r²SCAN run on Cd3Mg2STe4 (Imm2) finished: formation energy = -0.8 eV/atom
HSE run on SrO2 (Immm), -2% uniaxial strain along [100] finished: volume = 15 Å³/atom [measured: unstrained SrO2 (I4/mmm): volume 13.76 Å³/atom (diffraction)]